wurtzite ZnO in P63mc by PET-OMat, harmonic, on a structure that the potential relaxed and DFT didn't (remark: without LO-TO splitting) -> top optical phonon 511 cm⁻¹ [observed: highest zone-centre phonon = 551.7 cm⁻¹ (single crystal, 10 K, inelastic neutron scattering)]
hcp Cd by DFT (r2SCAN) -> lattice constant a 2.963 Å, lattice constant c 5.778 Å [observed: a = 2.979, c = 5.616 Å (hcp, polycrystal, 298 K, powder x-ray diffraction)]
SmRh2 in Fd-3m by DFT (LDA) -> volume 17 Å³ per atom [observed: volume = 17.86 Å³/atom (diffraction)]
CsCl-type CsAu in Pm-3m by vdW-DF2 -> energy of formation -0.8 eV per atom
Cs2W3O9(TeO3) in P63 by PBE+D3 -> elastic constant C33 46.4 GPa, elastic constant C44 19.0 GPa, elastic constant C66 44.6 GPa
tetragonal KO2 in I4/mmm by DFT-PBE -> spin moment of O 0.32 μB
orthorhombic perovskite SmScO3 by DFT (r2SCAN) -> energy of formation -3.8 eV per atom
L12 YPd3 in Pm-3m by vdW-DF3-opt2 -> lattice constant a 4.089 Å [observed: a = 4.076 Å (ordered Cu3Au type)]
Fe2GeO4 in Fd-3m by vdW-DF2 -> volume 11 Å³ per atom [observed: volume = 10.63 Å³/atom (diffraction)]
tetragonal BiOBr by r2SCAN+D3 (remark: without LO-TO splitting) -> top optical phonon 474 cm⁻¹
CaV2O6 in C2/m, on the r2SCAN structure by HLE17 -> calculated least direct gap 2.87 eV
GdFe3(BO3)4 in R32 by B3LYP -> isotropic shear modulus 61.0 GPa, isotropic Young's modulus 164 GPa, isotropic Poisson's ratio 0.341, elastic constant C11 324 GPa, elastic constant C12 176 GPa, elastic constant C13 101 GPa
NaB3O5 in P21/c by DFT-PBE -> calculated least direct gap 5.25 eV
LuCd4O(BO3)3 in Cm by r2SCAN0 -> calculated least direct gap 5.06 eV
Tl2Hg3S4 in C2/c by RPBE (remark: it relaxed far from the starting structure) -> energy of formation -0.2 eV per atom
tetragonal KCuF3 in I4/mcm by rVV10 (remark: without LO-TO splitting) -> top optical phonon 464 cm⁻¹
SrIn2As2 in P63/mmc by MS2 -> energy of formation -0.6 eV per atom
wittichenite (BiCu3S3) by HSE06+D3 -> volume 18 Å³ per atom [observed: volume = 19.26 Å³/atom (diffraction)]
orthorhombic perovskite TbScO3 by DFT-PBE -> energy of formation -3.5 eV per atom
BaSn2S5 in Pccn by r2SCAN+D4 -> lattice constant a 6.679 Å, lattice constant b 10.708 Å, lattice constant c 11.413 Å [observed: a = 6.674, b = 10.607, c = 11.394 Å (293 K, diffraction, on the paper's own axes)]
A15 Zr3Au by r2SCAN+D4 -> lattice constant a 5.498 Å [observed: a = 5.482 Å (A15)]
rock-salt TiN in Fm-3m by PBEsol, at 300 K with vibrations, on the crystal relaxed again in that -> volume 9 Å³ per atom [observed: volume = 9.49 Å³/atom (diffraction)]
Sr(N3)2 in Fddd by r2SCAN+rVV10 -> calculated band gap 4.1 eV
BaTm2ZnO5 in Pnma by PBE0 -> energy of formation -3.1 eV per atom